formula; symmetry; case; observed; theory; remark; result
TaW₃ intermetallic; Immm; (0 1 0) slab, 9.0 Å thick film; -; r²SCAN+rVV10; doubtful: it includes the strain energy of another functional's geometry; surface energy per unit area 3.7 J/m2
AsP₃; Pm; ultrathin sheet, N = 4 layers; -; SCAN+rVV10; doubtful; vacuum work function 4.2 eV
HfZrN₂ (hafnium zirconium nitride); P-6m2; -; -; r2SCAN; -; "length of lattice vector a 3.160 Å; c-axis lattice parameter 5.454 Å; density ρ 10.48 g/cm3; mean nearest-neighbour (NN) spacing 2.269 Å; separation of the closest pair of atoms 2.261 Å"
W₃Fe₄Ga intermetallic; Pmmm; -; -; LDA; doubtful: the run may have ended in a false, metastable or unconverged electronic or spin state; total magnetic moment per atom 0.0 μ_B/atom
FePd₂Ni₆ intermetallic; C2/m; (0 1 0) slab, 5.3 Å thick film; -; r2SCAN; -; total magnetic moment per atom 1.0 μ_B/atom
Y4Au6SiGe; Fmm2; -; -; PET-OMat-S (machine-learned potential); doubtful: the cell and its end members may not have kept one structure; E_mix (ref. Y₂Au₃Ge and Y₂Au₃Si, both Pmm2) -0.932 meV atom⁻¹
HfTaV₂Ge₂ (hafnium tantalum vanadium germanide); P4mm; Zr atom occupying a Hf lattice site, 1 out of 4; -; SevenNet-0 (machine-learned potential); -; energy of substitution -0.1 eV
Y₄N₂BrCl₅; Cm; -; -; SevenNet-l3i5+D3(BJ) (machine-learned potential); -; average volume per atom 23 Å3/atom
SnIn₂TeO₈; Cmmm; (0 1 0) slab, 10.5 Å thick film; -; LDA; doubtful: it includes the strain energy of another functional's geometry; surface energy per unit area 0.7 J/m2
Mg₂Ga intermetallic; P6₃/mmc; (0001) slab, 21.6 Å thick film; -; HSE12; doubtful: it includes the strain energy of another functional's geometry; surface energy per unit area 0.6 J/m2
Ti3Nb2CN4; I4mm; neutral Nb vacancy (next to 4 C and 2 N), 50-atom cell; -; r²SCAN+SOC; -; electronic density of states near the Fermi level (within about 0.4 eV) 0.334 states/eV per atom
Ra2TlTaO6; Fm-3m; (110) surface, 12.0 Å film; -; PBEsol; -; theoretical E_gap 0.5 eV
Ti4CoGe3; I4/mcm; -; -; HSE06; -; theoretical E_gap 0.0 eV
VW₅Mo₆ intermetallic; Immm; (0 0 1) slab, 6.6 Å thick film; -; r2SCAN; -; "mean nearest-neighbour (NN) spacing 2.656 Å; geometric slab thickness excluding atomic radii 4.345 Å; separation of the closest pair of atoms 2.626 Å"
La₄AgZn₂Al intermetallic; R-3m; -; -; PBEsol; -; "electronic density of states near the Fermi level (within about 0.2 eV) 0.970 states/eV per atom; G_Hill 23.23 GPa; Young's modulus (Voigt–Reuss–Hill average) 60.97 GPa; single-crystal elastic constant C11 95.23 GPa; single-crystal elastic constant C12 37.81 GPa; single-crystal elastic constant C13 29.26 GPa"
TiTa₂Te₄ (titanium tantalum telluride); C2/m; (1 1 0) slab, 10.4 Å thick film; -; r2SCAN; doubtful; vacuum work function 4.5 eV
chalcopyrite BeSiN2; I-42d; -; BeSiN2 (Pna21): volume 8.36 Å³/atom (diffraction); SG4; -; average volume per atom 8 Å3/atom
BaNiRuGe₂ (barium nickel ruthenium germanide); I-4m2; (1 0 0) slab, 8.1 Å thick film; -; HSE06; -; theoretical E_gap 0.0 eV
TaAsO5; P4/n; (100) surface, 10.0 Å film; -; HSE06; -; theoretical direct gap Eg,dir 4.172 eV
NiInSn intermetallic; F-43m; -; -; HSE06; -; "electronic density of states near the Fermi level (within about 0.4 eV) 0.313 states/eV per atom; E_mix (ref. NiSn₂ and NiIn₂, both Fm-3m) -45.22 meV atom⁻¹"
FeCo₄ intermetallic; P-3m1; (0001) slab, 20.2 Å thick film; -; PBEsol; -; total magnetic moment per atom 1.7 μ_B/atom
Ir₃Al₄ intermetallic; R-3m; (0001) slab, 13.5 Å thick film; -; PBEsol; -; electronic density of states near the Fermi level (within about 0.2 eV) 0.438 states/eV per atom
Sn₆GeSi₅; P3m1; neutral missing Sn atom (site 4 of 6), 36-site supercell, all Δμ = 0 relative to the elemental phases; -; LDA; doubtful: it includes the strain energy of another functional's geometry; E_form 1.4 eV
BeZn₂S₃ (beryllium zinc sulfide); Imm2; (0 1 0) slab, 21.9 Å thick film; -; HSE06; -; theoretical direct gap Eg,dir 4.032 eV